DFT results

Calculations on a two-dimensional (2D) nanosheet of Cr2Se2ClI [Pmm2, #25] (1 layer) with GW (G0W0 from r2SCAN) yield a computed E_gap of 1.86 eV.
Calculations on SnMoTe4 [P-6m2, #187] with DFT (LDA) (remark: doubtful) yield a DOS within ~0.4 eV of EF of 0.398 states/eV per atom.
With WC, we obtain for BaGa3Al [I4mm] a DOS within ~0.2 eV of EF of 0.293 states/eV per atom.
Calculations on Pt substituting for Te (4-fold site) in Ga2Te5 [I4/m] (1 in 20) with DD-PBE0 yield a computed largest gap near EF of 1.473 eV and a computed gap between the highest occupied and lowest unoccupied levels of 1.473 eV. When Ga2Te5 (I4/m) is measured, the smallest direct gap is 1.36 eV (film, optical absorption corrected for scattering).
With hybrid DFT (HSE06), we obtain for a neutral Cu vacancy in Pd6CuGa [P4/mmm] (32-atom cell) a DOS within ~0.4 eV of EF of 0.691 states/eV per atom.
Calculations on N substituting for Ge (site 1 of 3) in Sn5Ge3Si4 [P3m1] (1 in 9) with DFT (r2SCAN) (remark: doubtful) yield a net spin magnetization integrated over the cell of 0.341 Bohr magnetons and a maximum atom-resolved spin moment of 0.026 Bohr magnetons.
Calculations on a film with its surfaces parallel to the (010) planes of lead disulfide (PbS2) (about 10 Å thick) with DFT-PBEsol yield an electron affinity of 3.62 eV.
With r2SCAN+rVV10, we obtain for Sc4PdNi2Zn [R-3m, #166] (remark: doubtful: it includes the strain energy of another functional's geometry) an E_form of -0.55 eV atom⁻¹.
With hybrid DFT (HSE06), we obtain for the (1 0 0) face of Ba2HfSe4 [I4/mmm, #139] (10.2 Å film) a computed lowest direct band-gap energy E_dir of 2.213 eV.
Calculations on Sb substituting for Te in KTe [P63/mmc] (1 in 16) with hybrid DFT (HSE06) yield a net spin magnetization integrated over the cell of 1 Bohr magnetons and a maximum atom-resolved spin moment of 0.431 Bohr magnetons.
With DFT-PBEsol, we obtain for Mo incorporated on the Fe sublattice (MoFe) in full-Heusler FeCo2Ga (1 in 8) a DOS within ~0.4 eV of EF of 0.610 states/eV per atom, an electron spin polarization in an energy window around EF of -17.49 %, a net spin magnetization integrated over the cell of 37.62 Bohr magnetons and a maximum atom-resolved spin moment of 2.806 Bohr magnetons.
Calculations on the (1 0 0) face of YPd2Si2 [I4/mmm, #139] (6.1 Å film) with DFT (r2SCAN) yield a vacuum work function of 4.26 eV.
With N12-SX, we obtain for the (1 0 0) face of Cs2MgSnTe4 [I-42m, #121] (13.6 Å film) (remark: doubtful: it includes the strain energy of another functional's geometry) a specific surface energy of 0.15 J m-2.
Calculations on a film with its surfaces parallel to the (311) planes of gold dialuminide (AuAl2) (about 13 Å thick, with In for the outermost Al) with mBEEF yield a vacuum work function of 4.65 eV.
Calculations on MgLi2SiSe4 [I-42m] with optB88-vdW yield a cell volume per atom of 23.9 Å³ per atom.
With DFT-PBEsol, we obtain for Zn incorporated on the Ni sublattice (ZnNi) in Nb2PtNi [P4/mmm, #123] (1 in 8) a DOS within ~0.4 eV of EF of 0.704 states/eV per atom.